DFT results

When the (11-20) surface of InAl3P2Sb2 [R3m] (4.2 Å film) is calculated with HSE06 hybrid DFT, the ionization energy is 5.9 eV.

When Ti6C3N2 [C2/m] is calculated with DFT (PBEsol) (remark: without LO-TO splitting), the highest zone-center phonon frequency is 743 cm-1.

When the neutral Co vacancy (V_Co) in ScCo2In [P4/mmm] (pure-element reservoirs, 32-atom supercell) is calculated with BEEF-vdW (remark: doubtful: it includes the strain energy of another functional's geometry), the formation energy is 0.6 eV.

When the (100) face of Si4CGe3 [I-42m] (7.9 Å thick film) is calculated with r2SCAN meta-GGA, the surface energy is 1.5 J/m2.

When Ta at the Zr position (Ta_Zr) in ScZrBi [I4/mmm] (1 of 10 replaced) is calculated with r2SCAN+rVV10, the substitution energy is 0.9 eV.

We ran DFT (PBEsol) on LaF3 [P63/mmc] and found that its volume is 13 Å³/atom. When it is measured, the volume is 13.70 Å³/atom (diffraction).

We ran HSE06 hybrid DFT on NaAgGaAlO4 [I-4] and found that its mean electron effective mass is 0.37 m_e.

When ordered Ba0.5Ca1.5ZnNSb [Pm] is calculated with DFT (PBEsol), the calculated band gap is 0.2 eV.

When a neutral Ga-on-P antisite (Ga_P) (site 1 of 6) in Ga7P6As [R3m] (pure-element reservoirs, 42-atom supercell) is calculated with BEEF-vdW (remark: doubtful: it includes the strain energy of another functional's geometry), the formation energy is 2.6 eV.

When CrCo2Ge [Fm-3m] is calculated with PBEsol+DMFT, the largest lasting moment of a d shell in the paramagnet is 2.845 μB and the largest instantaneous moment of a d shell is 3.226 μB.

When OsTlO3 [R-3] is calculated with DFT (PBEsol), the formation energy is -0.9 eV/atom.

When Mo2C [Pbcn] is calculated with rMGGAC, the density of states within about 0.4 eV of the Fermi level is 0.550 states/eV per atom.

We ran r2SCAN meta-GGA on a thin (001)-oriented layer of Ca4PtAu (thickness: approx. 11 Å, indexing: ordered cell, substitution: Sr for outermost Ca) and found that its work function is 2.7 eV.

When GaAlSe3 [Cmc21] is calculated with SCAN, the hole mass (harmonic mean over directions) is 0.688 m_e.

We ran HSE12 on the (110) surface of Fr2NaAsBr6 [Fm-3m] (15.6 Å film) and found that its ionization energy is 6.8 eV.

When ordered GaTe0.5S0.5 [C2/m] is calculated with rVV10, the shear modulus (Hill average) is 14.59 GPa, the Young's modulus (Hill average) is 37.24 GPa and the Poisson's ratio (Hill average) is 0.276.

When the neutral O vacancy (V_O) (next to 1 Ru) in Y6RuO12 [R-3] (pure-element reservoirs, 38-atom supercell) is calculated with r2SCAN meta-GGA, the formation energy is 1.0 eV.

When a neutral Se-on-Sc antisite (Se_Sc) (site 2 of 3) in Sc5Se8 [C2/m] (periodic cell with 26 atoms) is calculated with r2SCAN meta-GGA, the density of states within about 0.4 eV of the Fermi level is 0.298 states/eV per atom.

When ordered ZnS0.25Se0.75 [P-43m] is calculated with r2SCAN meta-GGA, the lattice constant a is 5.596 Å.

When Bi4O7 [P-1] is calculated with r2SCAN meta-GGA, the lattice constant a is 6.765 Å, the lattice constant b is 6.991 Å, the lattice constant c is 7.826 Å, the density is 9.154 g/cm³, the mean distance to the nearest neighbour is 2.139 Å and the mean distance from Bi to its 3 nearest neighbours is 2.189 Å. When it is measured, a = 6.725, b = 6.995, c = 7.796 Å (295 K, synchrotron and neutron powder diffraction, on the paper's own axes).

We ran HSE06 hybrid DFT on Zr6RuBi2 [P31m] and found that its density of states within about 0.4 eV of the Fermi level is 0.683 states/eV per atom.

When the (11-20) face of Zr2Nb2C3 [R-3m] (8.0 Å thick film) is calculated with r2SCAN meta-GGA, the density of states within about 0.2 eV of the Fermi level is 0.582 states/eV per atom.

We ran HSE06 hybrid DFT on FeWO4Cl [P4/nmm] (remark: not the ground state) and found that its net magnetic moment is 0.7 μB/atom.

When a 2D sheet of HfZr2Se2Te4 [Cm] (1 layer thick) is calculated with rVV10, the density of states within about 0.2 eV of the Fermi level is 0.252 states/eV per atom.